Computed values

[a learned potential, on a structure that the potential relaxed and DFT didn't] CuFe2O6Ti (P1, no. 1): MLIP-relaxed volume (no DFT relaxation) = 10.05 A^3/atom, MLFF formation energy E_form of the MLFF-optimised structure without DFT re-optimisation = -1.961 eV/atom, machine-learned force field energy above the hull of competing phases (MLFF-optimised geometry, not optimised by DFT) = 48 meV atom⁻¹
[a learned potential, on a structure that the potential relaxed and DFT didn't] Na2Nb4O11 (P1, no. 1): MLIP-relaxed volume (no DFT relaxation) = 12.05 A^3/atom, MLFF formation energy E_form of the MLFF-optimised structure without DFT re-optimisation = -2.768 eV/atom, machine-learned force field energy above the hull of competing phases (MLFF-optimised geometry, not optimised by DFT) = 22 meV atom⁻¹ [observed: Na2Nb4O11 (C2/c): volume = 12.01 Å³/atom (diffraction)]
[a learned potential, on a structure that the potential relaxed and DFT didn't] Cr4Cu3O12 (Im-3, no. 204): MLIP-relaxed volume (no DFT relaxation) = 9.50 A^3/atom, MLFF formation energy E_form of the MLFF-optimised structure without DFT re-optimisation = -1.462 eV/atom, machine-learned force field energy above the hull of competing phases (MLFF-optimised geometry, not optimised by DFT) = 72 meV atom⁻¹
[a learned potential, on a structure that the potential relaxed and DFT didn't] As2K2OTi2 (C2/m, no. 12): MLIP-relaxed volume (no DFT relaxation) = 23.24 A^3/atom, MLFF formation energy E_form of the MLFF-optimised structure without DFT re-optimisation = -1.267 eV/atom, machine-learned force field energy above the hull of competing phases (MLFF-optimised geometry, not optimised by DFT) = 69 meV atom⁻¹
[a learned potential, on a structure that the potential relaxed and DFT didn't] Ba3Cu2Ge7S18 (P1, no. 1): MLIP-relaxed volume (no DFT relaxation) = 22.46 A^3/atom, MLFF formation energy E_form of the MLFF-optimised structure without DFT re-optimisation = -0.887 eV/atom, machine-learned force field energy above the hull of competing phases (MLFF-optimised geometry, not optimised by DFT) = 27 meV atom⁻¹
[a learned potential, on a structure that the potential relaxed and DFT didn't] CrMnO5P (C2/c, no. 15): MLIP-relaxed volume (no DFT relaxation) = 11.03 A^3/atom, MLFF formation energy E_form of the MLFF-optimised structure without DFT re-optimisation = -2.423 eV/atom, machine-learned force field energy above the hull of competing phases (MLFF-optimised geometry, not optimised by DFT) = 40 meV atom⁻¹
[a learned potential, on a structure that the potential relaxed and DFT didn't] K2Mn3Mo4O16 (P-3, no. 147): MLIP-relaxed volume (no DFT relaxation) = 16.82 A^3/atom, MLFF formation energy E_form of the MLFF-optimised structure without DFT re-optimisation = -2.079 eV/atom, machine-learned force field energy above the hull of competing phases (MLFF-optimised geometry, not optimised by DFT) = 74 meV atom⁻¹
[a learned potential, on a structure that the potential relaxed and DFT didn't] FMnO3Sb (Cc, no. 9): MLIP-relaxed volume (no DFT relaxation) = 11.86 A^3/atom, MLFF formation energy E_form of the MLFF-optimised structure without DFT re-optimisation = -2.018 eV/atom, machine-learned force field energy above the hull of competing phases (MLFF-optimised geometry, not optimised by DFT) = 90 meV atom⁻¹
[a learned potential, on a structure that the potential relaxed and DFT didn't] CaBiO2Cl (I4mm): MLIP-relaxed volume (no DFT relaxation) = 18.07 A^3/atom, MLFF formation energy E_form of the MLFF-optimised structure without DFT re-optimisation = -2.175 eV/atom, machine-learned force field energy above the hull of competing phases (MLFF-optimised geometry, not optimised by DFT) = 33 meV atom⁻¹
[a learned potential, on a structure that the potential relaxed and DFT didn't] Zr6RhGe2 (P-62m): MLIP-relaxed volume (no DFT relaxation) = 19.79 A^3/atom, MLFF formation energy E_form of the MLFF-optimised structure without DFT re-optimisation = -0.667 eV/atom, machine-learned force field energy above the hull of competing phases (MLFF-optimised geometry, not optimised by DFT) = 55 meV atom⁻¹
[a learned potential, on a structure that the potential relaxed and DFT didn't] AlCoSi (Pnma, no. 62): MLIP-relaxed volume (no DFT relaxation) = 13.18 A^3/atom, MLFF formation energy E_form of the MLFF-optimised structure without DFT re-optimisation = -0.428 eV/atom, machine-learned force field energy above the hull of competing phases (MLFF-optimised geometry, not optimised by DFT) = 22 meV atom⁻¹
[a learned potential, on a structure that the potential relaxed and DFT didn't] Ti2ZnSi (Amm2): MLIP-relaxed volume (no DFT relaxation) = 15.25 A^3/atom, MLFF formation energy E_form of the MLFF-optimised structure without DFT re-optimisation = -0.386 eV/atom, machine-learned force field energy above the hull of competing phases (MLFF-optimised geometry, not optimised by DFT) = 163 meV atom⁻¹
[a learned potential, on a structure that the potential relaxed and DFT didn't] AgF4Tm (Cmcm, no. 63): MLIP-relaxed volume (no DFT relaxation) = 12.77 A^3/atom, MLFF formation energy E_form of the MLFF-optimised structure without DFT re-optimisation = -3.282 eV/atom, machine-learned force field energy above the hull of competing phases (MLFF-optimised geometry, not optimised by DFT) = -5 meV atom⁻¹
[a learned potential, on a structure that the potential relaxed and DFT didn't] LaMnPt (Pnma, no. 62): MLIP-relaxed volume (no DFT relaxation) = 21.99 A^3/atom, MLFF formation energy E_form of the MLFF-optimised structure without DFT re-optimisation = -0.695 eV/atom, machine-learned force field energy above the hull of competing phases (MLFF-optimised geometry, not optimised by DFT) = 54 meV atom⁻¹
[a learned potential, on a structure that the potential relaxed and DFT didn't] Au2N3Ti4 (P-3m1, no. 164): MLIP-relaxed volume (no DFT relaxation) = 11.89 A^3/atom, MLFF formation energy E_form of the MLFF-optimised structure without DFT re-optimisation = -1.305 eV/atom, machine-learned force field energy above the hull of competing phases (MLFF-optimised geometry, not optimised by DFT) = 44 meV atom⁻¹
[a learned potential, on a structure that the potential relaxed and DFT didn't] Cs3Ru8P9 (P-3m1): MLIP-relaxed volume (no DFT relaxation) = 20.21 A^3/atom, MLFF formation energy E_form of the MLFF-optimised structure without DFT re-optimisation = -0.286 eV/atom, machine-learned force field energy above the hull of competing phases (MLFF-optimised geometry, not optimised by DFT) = 334 meV atom⁻¹